spinel CdGa2O4 (Fd-3m): calculated and measured properties

### Lattice constant a
| source | value | notes |
|---|---|---|
| DFT (PBEsol) | 8.637 Å | calculated |
| DFT (PBE) | 8.737 Å | calculated |
| DFT (r2SCAN) | 8.614 Å | calculated |
| expt. | 8.57 Å | spinel |

### Formation energy
| source | value | notes |
|---|---|---|
| DFT (r2SCAN) | -1.862 eV/atom | calculated |
| MACE-MPA-0+D3(BJ) (machine-learned potential) | -1.86 eV/atom | calculated |
| MACE-MPA-0 (machine-learned potential) | -1.794 eV/atom | calculated |
| DFT (PBEsol) | -1.74 eV/atom | calculated |
| vdW-DF-C09 | -1.865 eV/atom | calculated |
| SevenNet-l3i5 (machine-learned potential) | -1.636 eV/atom | calculated |
| DFT-LDA | -2.001 eV/atom | calculated |
| BEEF-vdW | -1.665 eV/atom | calculated |
| r²SCAN+rVV10 | -1.918 eV/atom | calculated |
| RPBE | -1.485 eV/atom | calculated |
| r²SCANh | -1.879 eV/atom | calculated |
| DFT (PBE) | -1.62 eV/atom | calculated |
| SevenNet-0+D3(BJ) (machine-learned potential) | -1.733 eV/atom | calculated |
| hybrid DFT (HSE06) | -1.721 eV/atom | calculated |
| expt. | -324.1 kcal/mol, or -2.008 eV/atom | formation enthalpy, 298 K |
| expt. | -1356 kJ/mol, or -2.007 eV/atom | formation enthalpy, 298 K, Kubaschewski's thermochemical tables |
| expt. | -1355 kJ/mol, or -2.0064 eV/atom | formation enthalpy, 298 K |

### Density
| source | value | notes |
|---|---|---|
| DFT (PBEsol) | 6.513 g/cm³ | calculated |
| r²SCAN+rVV10 | 6.62 g/cm³ | calculated |
| hybrid DFT (HSE06) | 6.57 g/cm³ | calculated |
| r²SCANh | 6.63 g/cm³ | calculated |
| DFT (r2SCAN) | 6.57 g/cm³ | calculated |
| DFT (PBE) | 6.291 g/cm³ | calculated |
| expt. | 6.62 g/cm³ | spinel, X-ray density |